Simulation summary

Crystal & Space group & Case & Method & Remark & Result & measured \\
\hline
SiSn & I-4m2 & - & WC & - & density of states N(E) averaged over approximately EF ± 0.2 eV 0.414 states/eV per atom; mean magnitude of the group velocity on the Fermi surface 12.21 10⁵ m/s & - \\
Na₄RuPtSb₄ & C2/m & +0.75% axial strain in the [010] direction & r2SCAN meta-GGA & - & density of states N(E) averaged over approximately EF ± 0.2 eV 0.341 states/eV per atom & - \\
LaBiFe₂O₆ & R3 & without spin polarization & DFT-LDA & - & density of states N(E) averaged over approximately EF ± 0.2 eV 1.294 states/eV per atom & - \\
D022 titanium trialuminide & I4/mmm & - & DFT (PBE) & - & density of states N(E) averaged over approximately EF ± 0.2 eV 0.436 states/eV per atom; mean magnitude of the group velocity on the Fermi surface 4.610 10⁵ m/s & - \\
sodium (Na) & Im3̄m & - & DFT (PBEsol) & - & density of states N(E) averaged over approximately EF ± 0.2 eV 0.462 states/eV per atom; mean magnitude of the group velocity on the Fermi surface 10.59 10⁵ m/s; Hill shear modulus 2.74 GPa; E_Hill 7.34 GPa; c11 8.65 GPa; c12 7.31 GPa & shear modulus = 2.53 GPa, Young's modulus = 3.9 GPa (polycrystal, 295 K, nanoindentation), C11 = 7.4 GPa (single crystal, 293 K), C12 = 6.25 GPa (single crystal, 298 K) \\
Cd₂FeClBr₅ & P3m1 & biaxial ε∥ = -1.5%, (0001) plane & rVV10 & - & density of states N(E) averaged over approximately EF ± 0.2 eV 0.377 states/eV per atom; spin polarization P close to the Fermi level -100 %; max. atomic spin moment ms 3.483 μB; E_strain 2.441 meV/atom; mean in-plane normal stress in the tension-positive convention -1.003 GPa & - \\
Fe₂Pt₃Ni₃ & Pmm2 & biaxial ε∥ = +2.4%, (001) plane & DFT (PBEsol) & doubtful & density of states N(E) averaged over approximately EF ± 0.2 eV 0.771 states/eV per atom & - \\
ZnGePAs & R3m & - & vdW-DF-cx & - & density of states N(E) averaged over approximately EF ± 0.2 eV 0.224 states/eV per atom; mean magnitude of the group velocity on the Fermi surface 4.392 10⁵ m/s & - \\
ZrMoC₂ & P4/mmm & +0.75% axial strain in the [001] direction & DFT-LDA & - & density of states N(E) averaged over approximately EF ± 0.2 eV 0.422 states/eV per atom; mean magnitude of the group velocity on the Fermi surface 6.277 10⁵ m/s & - \\
TiMoS₂Se₂ & P3m1 & - & rVV10 & doubtful & density of states N(E) averaged over approximately EF ± 0.2 eV 0.194 states/eV per atom & - \\
BiNbSe4 & P-6m2 & - & PBE+D3(BJ) & - & density of states N(E) averaged over approximately EF ± 0.2 eV 0.845 states/eV per atom & - \\
TiPtSe4 & P-3m1 & - & rev-vdW-DF2 & - & density of states N(E) averaged over approximately EF ± 0.2 eV 0.296 states/eV per atom & - \\
GaSb₂PAs₂ & I4̄m2 & - & r2SCAN meta-GGA & - & density of states N(E) averaged over approximately EF ± 0.2 eV 0.281 states/eV per atom & - \\
Ag₃Co & Imm2 & - & DFT-LDA & - & density of states N(E) averaged over approximately EF ± 0.2 eV 1.011 states/eV per atom; mean magnitude of the group velocity on the Fermi surface 2.684 10⁵ m/s; spin polarization P close to the Fermi level -66.76 %; max. atomic spin moment ms 1.591 μB & - \\
AgNiPCl & R3m & - & WC & doubtful: the average over energy may be far from the value at the Fermi level itself, and can even change the other way & density of states N(E) averaged over approximately EF ± 0.2 eV 0.619 states/eV per atom & - \\
CuAu-type LiBi & - & +2.4% axial strain in the [100] direction & DFT (PBEsol) & - & density of states N(E) averaged over approximately EF ± 0.2 eV 0.323 states/eV per atom; mean magnitude of the group velocity on the Fermi surface 13.20 10⁵ m/s & - \\
Fe₂CuNi & R3̄m & - & PW91 & - & density of states N(E) averaged over approximately EF ± 0.2 eV 0.848 states/eV per atom; mean magnitude of the group velocity on the Fermi surface 3.324 10⁵ m/s; spin polarization P close to the Fermi level -42.97 %; max. atomic spin moment ms 2.400 μB & - \\
ZrTiGe₂ & Pmma & [010], [001] shear strain component = +1.5% & DFT (PBE) & - & density of states N(E) averaged over approximately EF ± 0.2 eV 0.487 states/eV per atom; E_strain 0.368 meV/atom; shear stress component 0.405 GPa & - \\
Au₃Sn₂Bi₂ & Cm & pressure: 9 GPa & DFT (PBEsol) & - & density of states N(E) averaged over approximately EF ± 0.2 eV 0.384 states/eV per atom & - \\
Fe2Co2N & P4/mmm & -3.6% biaxial strain in the (001) plane, other dimensions held & DFT (PBE) & - & density of states N(E) averaged over approximately EF ± 0.2 eV 0.991 states/eV per atom; spin polarization P close to the Fermi level -24.19 %; max. atomic spin moment ms 2.065 μB; E_strain 45.82 meV/atom; mean in-plane normal stress in the tension-positive convention -20.49 GPa & - \\
SbGa₂P₂As & Imm2 & biaxial ε∥ = -1%, (100) plane & DFT (PBE) & - & density of states N(E) averaged over approximately EF ± 0.2 eV 0.164 states/eV per atom; E_strain 1.983 meV/atom; mean in-plane normal stress in the tension-positive convention -1.244 GPa & - \\
chromium nitride (CrN) & P6̄m2 & fixed WN cell & DFT (PBEsol) & - & density of states N(E) averaged over approximately EF ± 0.2 eV 0.917 states/eV per atom; mean magnitude of the group velocity on the Fermi surface 2.705 10⁵ m/s; spin polarization P close to the Fermi level -1.89 %; max. atomic spin moment ms 0.345 μB & unstrained CrN (orthorhombic, Pnma): ordered moment = 2.4 μB (for Cr) \\
CsCl-type AuLi & - & - & DFT (PBEsol) & - & density of states N(E) averaged over approximately EF ± 0.2 eV 0.246 states/eV per atom; c11 66.26 GPa; c12 70.97 GPa; c44 46.80 GPa & - \\
AlB2-type titanium diboride & - & biaxial ε∥ = -3%, (112̄0) plane & DFT (PBEsol) & - & density of states N(E) averaged over approximately EF ± 0.2 eV 0.111 states/eV per atom; E_strain 33.71 meV/atom; mean in-plane normal stress in the tension-positive convention -22.61 GPa & - \\
TaBiBr & R3m & pressure: 1 GPa & rev-vdW-DF2 & - & density of states N(E) averaged over approximately EF ± 0.2 eV 0.639 states/eV per atom & - \\
PbZnTe₂ & R3̄m & pressure: 1 GPa & DFT (PBEsol) & - & density of states N(E) averaged over approximately EF ± 0.2 eV 0.220 states/eV per atom; mean magnitude of the group velocity on the Fermi surface 6.379 10⁵ m/s & - \\
CoNiSi₂ & P4/mmm & biaxial ε∥ = -3.6%, (100) plane & DFT-LDA & - & density of states N(E) averaged over approximately EF ± 0.2 eV 0.560 states/eV per atom; E_strain 8.130 meV/atom; mean in-plane normal stress in the tension-positive convention -2.345 GPa & - \\
TaW₂Ti & Pmmm & - & DFT (PBEsol) & - & density of states N(E) averaged over approximately EF ± 0.2 eV 1.212 states/eV per atom; mean magnitude of the group velocity on the Fermi surface 4.528 10⁵ m/s; free-carrier plasma energy averaged over all directions 7.493 eV; orientation-averaged ρλ product 5.049 10⁻¹⁶ Ω m² & - \\
HfPt₂Se₆ & P3̄m1 & - & PBE+D3(BJ) & - & density of states N(E) averaged over approximately EF ± 0.2 eV 0.130 states/eV per atom & - \\
VMoN₂ & P6̄m2 & biaxial ε∥ = +1%, (0001) plane & DFT (PBE) & - & density of states N(E) averaged over approximately EF ± 0.2 eV 0.575 states/eV per atom; E_strain 3.622 meV/atom; mean in-plane normal stress in the tension-positive convention 6.329 GPa & - \\
TiNbCN & P4/mmm & - & r2SCAN meta-GGA & - & density of states N(E) averaged over approximately EF ± 0.2 eV 0.356 states/eV per atom; mean magnitude of the group velocity on the Fermi surface 7.819 10⁵ m/s & - \\
RuRhCo₂ & Cmmm & biaxial ε∥ = -0.8%, (001) plane & RPBE & - & density of states N(E) averaged over approximately EF ± 0.2 eV 1.313 states/eV per atom; mean magnitude of the group velocity on the Fermi surface 3.648 10⁵ m/s; spin polarization P close to the Fermi level -2.21 %; max. atomic spin moment ms 0.921 μB & - \\